First-principles data

With PBEsol, we obtain for a free-standing 2D crystal of ZrMoS₄ an a of 3.301 Å, a lattice constant b of 5.842 Å, an average nearest-neighbor distance of 2.437 Å and a thickness excluding van der Waals radii of 3.183 Å. Calculations on ZrN in Fm-3m (at 10 GPa) with PBEsol yield an a of 4.502 Å, a volumetric mass density of 7.661 g/cc and an average nearest-neighbor distance of 2.251 Å. Measurements on ZrN (NaCl type, Fm-3m) at ambient pressure find a density of 7.349 g/cm³ (X-ray density). Measurements on ZrN (fcc, Fm-3m) at ambient pressure find a = 4.577 Å. With PBE, we obtain for Ba₃SmCrTe₆ in R3̄c an a of 13.36 Å and a lattice constant c of 15.27 Å. Calculations on Na₃Ag₂NiO₄ in Pmn2₁ with PBE+U yield an a of 7.775 Å, a lattice constant b of 5.905 Å and a lattice constant c of 6.165 Å. Calculations on Si₂CGe in P3m1 (at p = 6 GPa) with PBEsol yield an a of 3.322 Å, a lattice constant c of 5.924 Å, a volumetric mass density of 4.129 g/cc, an average nearest-neighbor distance of 2.003 Å, a min. Ge–1NN distance of 2.260 Å and a longest Ge bond length in the first coordination shell of 2.340 Å. Calculations on ZrMoN₂ in P3̄m1 (-1.5% (0001) biaxial strain) with PBE yield an a of 2.926 Å, a lattice constant c of 5.892 Å, a volumetric mass density of 8.181 g/cc, an average nearest-neighbor distance of 2.214 Å, a min. Zr–1NN distance of 2.298 Å and a longest Zr bond length in the first coordination shell of 2.298 Å. With r²SCAN+D3(BJ), we obtain for TiSnS₃Se in P3m1 an a of 3.590 Å, a lattice constant c of 11.78 Å, a volumetric mass density of 4.319 g/cc and an average nearest-neighbor distance of 2.523 Å. With PBE, we obtain for NaNdS₂ in R3̄m (-0.5% (0001) biaxial strain) an a of 4.110 Å, a lattice constant c of 19.97 Å, a volumetric mass density of 3.946 g/cc, an average nearest-neighbor distance of 2.862 Å, a min. Nd–1NN distance of 2.823 Å and a longest Nd bond length in the first coordination shell of 2.823 Å. In experiments on unstrained NaNdS2 (α-NaFeO2 type, R-3m), a = 4.1, c = 19.9 Å (X-ray diffraction). With PBEsol, we obtain for WMo₃N₄ in P6̄m2 an a of 2.837 Å, a lattice constant c of 11.35 Å, a volumetric mass density of 11.08 g/cc, an average nearest-neighbor distance of 2.144 Å, a min. Mo–1NN distance of 2.139 Å and a longest Mo bond length in the first coordination shell of 2.226 Å. Calculations on HfWN₂ in P3m1 with PBEsol yield an a of 3.136 Å, a lattice constant c of 6.067 Å, a volumetric mass density of 12.54 g/cc and an average nearest-neighbor distance of 1.996 Å. Calculations on InSbTe₃ in Cm with PBEsol yield an a of 13.51 Å, a lattice constant b of 4.283 Å, a lattice constant c of 6.666 Å, a volumetric mass density of 5.688 g/cc, an average nearest-neighbor distance of 2.792 Å and a conventional unit cell angle β of 110.3 °. Calculations on Cd₄S₃Se in R3m (+2% (0001) biaxial strain) with PBE yield an a of 4.325 Å, a lattice constant c of 81.85 Å, a volumetric mass density of 4.695 g/cc, an average nearest-neighbor distance of 2.591 Å, a min. S–1NN distance of 2.572 Å and a longest S bond length in the first coordination shell of 2.612 Å. Calculations on orthorhombic NiGe with PBE yield an a of 5.399 Å, a lattice constant b of 3.481 Å, a lattice constant c of 5.846 Å, a volumetric mass density of 7.938 g/cc, an average nearest-neighbor distance of 2.355 Å and a min. Ni–1NN distance of 2.355 Å. In the lab, it shows a = 5.4, b = 3.45, c = 5.85 Å (powder, X-ray diffraction, on the paper's own axes). With LDA, we obtain for Pt₂CuAl in P4/mmm (+1.5% [110] uniaxial strain) an a of 3.940 Å, a lattice constant c of 3.434 Å, a volumetric mass density of 14.97 g/cc, an average nearest-neighbor distance of 2.613 Å, a min. Al–1NN distance of 2.613 Å and a longest Al bond length in the first coordination shell of 2.807 Å. Calculations on GeO₂ in P4₁2₁2 (at p = 4 GPa) with PBEsol (remark: doubtful) yield an a of 4.658 Å, a lattice constant c of 6.955 Å, an average nearest-neighbor distance of 1.752 Å and a mean Ge-site bond distance (CN = 4) of 1.754 Å. Measurements on GeO2 (α-cristobalite type, P41212) at ambient pressure find a = 4.99, c = 7.06 Å. Calculations on RbKSn₂O₃ in R3̄m (-1% (0001) biaxial strain) with PBEsol yield an a of 6.034 Å, a lattice constant c of 14.40 Å, a volumetric mass density of 4.498 g/cc, an average nearest-neighbor distance of 2.316 Å, a min. O–1NN distance of 2.046 Å and a longest O bond length in the first coordination shell of 2.046 Å. With r2SCAN, we obtain for Hf₂Sn₂S₇Se in Cm an a of 12.83 Å, a lattice constant b of 7.358 Å, a lattice constant c of 7.362 Å, a volumetric mass density of 5.209 g/cc, an average nearest-neighbor distance of 2.553 Å and a conventional unit cell angle β of 124.5 °. With r2SCAN, we obtain for Ta₂NbCo₉ in P3̄m1 an a of 5.093 Å, a lattice constant c of 6.239 Å, a volumetric mass density of 11.67 g/cc, an average nearest-neighbor distance of 2.546 Å, a min. Nb–1NN distance of 2.546 Å and a longest Nb bond length in the first coordination shell of 2.547 Å. With PBE, we obtain for MnGeO₄ in Cmmm (+1% (001) biaxial strain) an a of 6.368 Å, a lattice constant b of 6.411 Å, a lattice constant c of 2.875 Å, a volumetric mass density of 5.420 g/cc, an average nearest-neighbor distance of 1.892 Å and a min. Ge–1NN distance of 1.891 Å. With PBEsol, we obtain for Ru₂GaP in P2₁ (-1% [001] uniaxial strain) an a of 4.735 Å, a lattice constant b of 4.779 Å, a lattice constant c of 4.756 Å, a volumetric mass density of 9.370 g/cc, an average nearest-neighbor distance of 2.337 Å and a min. Ru–1NN distance of 2.295 Å. With PBE, we obtain for SnSi₃Ge₄ in R3m (-0.75% (0001) biaxial strain) an a of 4.032 Å, a lattice constant c of 40.08 Å, a volumetric mass density of 4.358 g/cc, an average nearest-neighbor distance of 2.443 Å, a min. Sn–1NN distance of 2.568 Å and a longest Sn bond length in the first coordination shell of 2.675 Å. Calculations on rock-salt PbSe (at p = 2 GPa) with r2SCAN yield an a of 6.106 Å, a volumetric mass density of 8.351 g/cc, an average nearest-neighbor distance of 3.053 Å, a min. Pb–1NN distance of 3.053 Å, a longest Pb bond length in the first coordination shell of 3.053 Å and a (V − V_0)/V_0 of -3.505 %. As measured, PbSe (cubic, Fm-3m) at ambient pressure has a = 6.12 Å (298 K) and a density of 8.15 g/cm³. Calculations on Ge₃N₄ in P31c with r2SCAN yield an a of 8.223 Å, a lattice constant c of 5.946 Å, a volumetric mass density of 5.225 g/cc, an average nearest-neighbor distance of 1.834 Å and a minimum pair distance r_min around Ge sites of 1.826 Å. In experiments on it, a = 8.202, c = 5.941 Å (α) and the density is 5.25 g/cm³ (α). With PBE, we obtain for RuCoNi₂ in Cc (+1.2% [100] uniaxial strain) an a of 5.180 Å, a lattice constant b of 8.857 Å, a lattice constant c of 4.822 Å, a volumetric mass density of 9.773 g/cc, an average nearest-neighbor distance of 2.502 Å and a min. Co–1NN distance of 2.488 Å. With PBE, we obtain for SnSiGe2 in R-3m (+0.75% biaxial strain in the (0001) plane) an a of 4.179 Å, a lattice constant c of 41.48 Å, a volumetric mass density of 4.637 g/cc, an average nearest-neighbor distance of 2.526 Å, a min. Ge–1NN distance of 2.444 Å and a longest Ge bond length in the first coordination shell of 2.676 Å. With PBE, we obtain for Li₂CuS₂ in P4̄m2 (P4̄m2 configuration, 33% heteroatomic pairs) an a of 3.922 Å, a lattice constant c of 5.399 Å, a volumetric mass density of 2.830 g/cc and an average nearest-neighbor distance of 2.372 Å. Calculations on In₃Ga₂Al₃N₈ in P3m1 (-2.4% [112̄0] uniaxial strain) with PBE yield an a of 3.311 Å, a lattice constant c of 21.80 Å, a volumetric mass density of 5.520 g/cc, an average nearest-neighbor distance of 1.970 Å, a min. Al–1NN distance of 1.877 Å and a longest Al bond length in the first coordination shell of 1.994 Å. With PBEsol, we obtain for MnFe in P4/mmm (remark: doubtful) an a of 2.425 Å, a lattice constant c of 3.429 Å, a volumetric mass density of 9.125 g/cc, an average nearest-neighbor distance of 2.425 Å, a min. Mn–1NN distance of 2.425 Å and a longest Mn bond length in the first coordination shell of 2.425 Å. Calculations on CeRhIn₅ in P4/mmm (-3.6% (001) biaxial strain) with PBE yield an a of 4.543 Å, a lattice constant c of 7.801 Å, a volumetric mass density of 8.427 g/cc, an average nearest-neighbor distance of 2.876 Å, a min. In–1NN distance of 2.742 Å and a longest In bond length in the first coordination shell of 3.279 Å. Experimentally, unstrained CeRhIn5 (tetragonal HoCoGa5-type, P4/mmm) has a = 4.638, c = 7.521 Å (single crystal, 1.9 K, single-crystal neutron diffraction). With PBE+D3(BJ), we obtain for VWN₂Se₂ in P4/mmm an a of 4.029 Å, a lattice constant c of 5.187 Å, a volumetric mass density of 8.295 g/cc, an average nearest-neighbor distance of 2.208 Å, a min. Se–1NN distance of 2.594 Å and a longest Se bond length in the first coordination shell of 2.849 Å. Calculations on Mg₄SeTe₃ in P4̄m2 with r2SCAN yield an a of 4.486 Å, a lattice constant c of 12.59 Å, a volumetric mass density of 3.664 g/cc and an average nearest-neighbor distance of 2.721 Å. Calculations on Cu₂SbFe₃O₈ in R3̄m with PBE+U yield an a of 6.087 Å and a lattice constant c of 15.27 Å.